First-principles data

At the PBE+U level, orthorhombic Li₅VO₄ in Pmn2₁, #31 shows a magnetization M of 0.0 μ_B/atom.

According to PBE, trigonal Y₃Ga₂Al₃N₈ in P3m1, #156 has a ΔH_f of -1.0 eV per atom.

According to PBE, β-AlGaO3 in C2/m has a calculated E_g of 3.0 eV. In the lab, AlGaO3 (alloy, R-3c) shows a band gap of 6.45 eV (film, XPS energy-loss onset).

According to PBEsol, monoclinic VNbMo₂ in P2/m, #10 has a D(E) averaged from about 0.2 eV below to about 0.2 eV above E_F of 0.717 states/eV per atom and a mean Fermi speed of 5.319 10⁵ m/s.

According to r2SCAN+rVV10, hexagonal MoSSe in P6̄m2, #187 has a m_e* of 0.59 mₑ.

At the rSCAN level, rocksalt ZrC in Fm3̄m, #225 (biaxially strained by +2.4% in the (110) plane) shows a D(E) averaged from about 0.2 eV below to about 0.2 eV above E_F of 0.136 states/eV per atom.

According to PET-OMAD-S (machine-learned potential), Ti3V3Al2C4 in P3m1 has a C44 of 139.2 GPa.

At the PBE+D3(BJ) level, hexagonal ordered AlSe₀.₅S₀.₅ in P6̄m2, #187 (remark: without LO-TO splitting) shows a highest optical phonon frequency at Γ of 483 1/cm.